At the GGA-PBEsol level, ZrMoO4 (space group P21, no. 4) (uniaxial [001] strain of +1.5%) shows an a of 5.029 Å, a b-axis lattice constant of 5.033 Å, a c lattice constant of 5.305 Å, a mass density of 6.351 g/cm3, an average nearest-neighbor distance ⟨dNN⟩ of 2.042 Å and a minimum distance from Mo to its nearest neighbors of 1.980 Å.

At the GFN1-xTB (tight binding) level, a freestanding sheet of B2PN (in-plane strain: -3%, biaxial) shows a lowest optical phonon frequency at Γ (imaginary shown as negative) of -236.8 cm^-1.

At the SevenNet-0 (machine-learned potential) level, lithium metaniobate (space group R3, no. 146) (R3 chemical order, 71% hetero-pairs) shows a volume of 12.8 Å3/atom. As measured, LiNbO3 (R3c) has a volume of 10.62 Å³/atom (293 K, diffraction).

At the LDA level, TaVO4 (space group Cmmm) shows a volume of 10.5 Å3/atom.

At the GGA-PBEsol level, ordered Ge0.375Si0.625 (space group Pmm2, no. 25) (+1.5% isotropic strain within the (001) plane) shows a maximum distance from Ge to its first-shell neighbors of 2.426 Å and an out-of-plane strain ε⊥ for the (001) orientation of -1.190 %.

According to GGA-PBE, AsAlO3 (space group R3m, no. 160) has a lowest optical phonon frequency at Γ (imaginary shown as negative) of 248.2 cm^-1, a one-third of the trace of the high-frequency dielectric tensor of 3.949, an isotropically averaged refractive index n(λ → ∞) of 1.987 and a Δn (ne − no) of -0.061.

According to TPSS, HfVN2 (space group R-3m, no. 166) (at the lattice parameters of TiVN2) has a density of states within about 0.2 eV of the Fermi energy of 0.405 states/eV per atom and a Fermi-surface average of vF of 5.334 10⁵ m/s.

At the MACE-MPA-0 (machine-learned potential) level, MoCo4Ni3 (space group P-4m2, no. 115) (remark: without LO-TO splitting) shows a top zone-centre optical mode of 237 cm^-1.

According to PET-OMAD-S (machine-learned potential), Ag3Hg (space group Pm-3m, no. 221) (at the lattice parameters of Ti3Hg) has a K0 of 124 GPa.

According to PET-OMat-S (machine-learned potential), ZrCrCSi (space group R3m, no. 160) has a G_VRH of 41.85 GPa, an E_VRH of 114.6 GPa, a stiffness matrix element C11 of 208.7 GPa, a stiffness matrix element C12 of 105.5 GPa, a stiffness matrix element C13 of 109.6 GPa and a stiffness matrix element C33 of 250.1 GPa.

At the PBE+D3(BJ) level, ordered InTe0.25Se0.5S0.25 (space group P3m1, no. 156) shows an a of 4.070 Å, a c lattice constant of 16.81 Å, a mass density of 5.349 g/cm3 and an average nearest-neighbor distance ⟨dNN⟩ of 2.680 Å.

According to LDA, CrSBr (space group Pmmn) (+1.6% uniaxial strain along [001], other dimensions held) has a maximum spin magnetic moment on a single atom of 2.672 Bohr magnetons, a strain energy per atom of 0.396 meV per atom and a uniaxial normal stress (compression negative) of 0.367 GPa. In experiments on CrSBr (Pmmn), the ordered moment is 3.09 μB (for Cr, at 1.8 K, by neutron diffraction, on a powder).